crystal  symmetry  case  functional  remark  result  expt.
Al3BSb4  Pmm2  -  M05  -  theoretical minimum direct band gap 1.651 eV  -
ThNBr  P4/nmm  -1.5% biaxial strain in the (001) plane, other dimensions held  M05  -  theoretical minimum direct band gap 4.986 eV  -
BaSr2Sb2  P-3m1  -  DFT (r2SCAN)  doubtful: two programs disagree under PBEsol  theoretical minimum direct band gap 1.799 eV  -
ordered SrCaMgAs0.5P1.5  Cm  -  hybrid DFT (HSE06)  -  theoretical minimum direct band gap 2.045 eV  -
Ba3Sb2S4Te2  R-3m  -  hybrid DFT (HSE06)  -  theoretical minimum direct band gap 0.950 eV; directional harmonic mean hole mass ⟨1/mh*⟩⁻¹ 1.418 m0  -
CdZn3Hg2S5Se  Cm  -  DFT-PBEsol  -  theoretical minimum direct band gap 0.400 eV  -
ordered In0.75Ga0.25P  P-4m2  -  HSEsol  -  theoretical minimum direct band gap 1.580 eV  In0.75Ga0.25P (P63mc): band gap 1.6 eV (nanostructure, 10 K, photoluminescence assigned to band-to-band emission)
ordered Sn0.25Si0.75  Imm2  -  M08-HX  -  theoretical minimum direct band gap 2.835 eV  -
RbSnH  P21/m  on the lattice of KSnH  HSE12  -  theoretical minimum direct band gap 1.283 eV  -
YCuS2  P2/m  -  M05  -  theoretical minimum direct band gap 3.367 eV  -
CsPbSb  P63mc  -  LDA (VWN)  -  theoretical minimum direct band gap 0.605 eV  -
Ca2PI  R-3m  -  GLLB-SC  -  theoretical minimum direct band gap 3.488 eV  -